1. tetragonal Cs2K2Mg4SbAs3 (I4mm), biaxially strained by -0.75% in the (001) plane: HSE06 hybrid DFT theoretical minimum direct band gap 1.648 eV, elastic strain energy 0.580 meV/atom, average in-plane normal stress (+ tensile, − compressive) -0.404 GPa
2. monoclinic Ca2Si3O8 (C2/m): DFT (PBEsol) Debye temperature Θ_D from the average sound velocity 696.0 K
3. monoclinic CdZn3TeSe3 (Pm): r2SCAN meta-GGA (remark: doubtful) harmonic mean of the directional hole effective masses 0.271 m0
4. monoclinic GeCu2O4 (C2/c), [100] axis strained uniaxially by +1.2%: DFT-LDA maximum local spin moment 0.000 μB; vs experimental value: unstrained GeCu2O4 (I41/amd): ordered moment 0.89 μB (for Cu, 2 K, neutron powder diffraction)
5. monoclinic BaSrLaTaO6 (Cm): r2SCAN meta-GGA highest Γ-point phonon frequency of the simulation cell 778.5 cm⁻¹
6. rhombohedral TaNbW2C3 (R3m): DFT (PBEsol) B_0 314 GPa
7. triclinic RbScGeBr3Cl3 (P1): r2SCAN meta-GGA (remark: doubtful) harmonic mean of the directional hole effective masses 4.315 m0
8. orthorhombic In3AlP3Sb (Pmm2), biaxially strained by +3% in the (100) plane: r²SCAN50 theoretical VBM–CBM gap 2.96 eV
9. Cd4SnSe3Te2 (R3m), on the lattice of Pb4SnSe3Te2: DFT (PBEsol) (remark: doubtful: the gap is so narrow that the bands may be crossed or inverted) theoretical minimum direct band gap 0.223 eV
10. tetragonal SnGe4C (I-4m2), under 3 GPa: DFT (PBEsol) lowest q = 0 optical phonon frequency ν_opt (minus sign if imaginary) 39.87 cm⁻¹
11. orthorhombic Ba5SrZrO8 (Immm): SevenNet-0 (machine-learned potential) transverse wave speed c_T in a polycrystalline solid 2.626 km s⁻¹, Debye temperature Θ_D from the average sound velocity 316.8 K
12. Rb3ClBr2 (Immm): optB88-vdW atomic volume 39.2 A^3/atom
13. cubic TaTi3C4 (Pm-3m): r²SCAN-L electronic DOS in a window of about ±0.2 eV centered on the Fermi energy 0.225 states/eV per atom
14. Ag2Ga2GeO6 (C2/m), at 9 GPa: DFT (PBEsol) lattice parameter a 4.985 Å, unit cell dimension b 8.639 Å, lattice constant c 5.909 Å, mass density 6.837 g/cm³, average nearest-neighbor distance 1.937 Å, shortest Ga nearest-neighbour distance 1.952 Å
15. B3 AlAs, [110] axis strained uniaxially by -1.5%: optB88-vdW theoretical minimum direct band gap 1.743 eV; vs experimental value: unstrained AlAs (zincblende, F-43m): smallest direct gap 3.03 eV (300 K, excitonic gap, photoluminescence)
16. AuHg2BSe4 (I-4): TM atomic volume 23.6 A^3/atom
17. tetragonal SrNi2Si2 (I4/mmm), biaxially strained by -2.4% in the (001) plane: r2SCAN meta-GGA electronic DOS in a window of about ±0.2 eV centered on the Fermi energy 0.552 states/eV per atom, elastic strain energy 10.72 meV/atom, average in-plane normal stress (+ tensile, − compressive) -4.260 GPa
18. trigonal Al6PAs3Sb2 (P3m1): DFT (PBEsol) atomic volume 24.4 A^3/atom
19. tetragonal Ga4As2PSb (I-4): HSE06 hybrid DFT mass density 5.106 g/cm³, average nearest-neighbor distance 2.445 Å, lattice parameter a 5.742 Å, lattice constant c 11.47 Å, mean bond length at the P site for 4-fold coordination 2.402 Å, mean bond length at the As site for 4-fold coordination 2.472 Å
20. monoclinic Mn5Ir (C2/m): MACE-MPA-0 (machine-learned potential) (remark: not the ground state) B_0 162 GPa
21. Y2Te3 (Fddd): SOGGA11 theoretical VBM–CBM gap 0.88 eV
22. rhombohedral Ru2Pt3 (R-3m), biaxially strained by +0.8% in the (0001) plane: DFT-LDA electronic DOS in a window of about ±0.2 eV centered on the Fermi energy 1.089 states/eV per atom
23. tetragonal BiSeO (I4/mmm): HSE06 hybrid DFT theoretical minimum direct band gap 1.306 eV
24. cubic Yb6LuScO2 (Fm-3m): MACE-MPA-0 (machine-learned potential) speed of sound (longitudinal, polycrystalline) 2.712 km s⁻¹, transverse wave speed c_T in a polycrystalline solid 1.298 km s⁻¹, Debye temperature Θ_D from the average sound velocity 148.4 K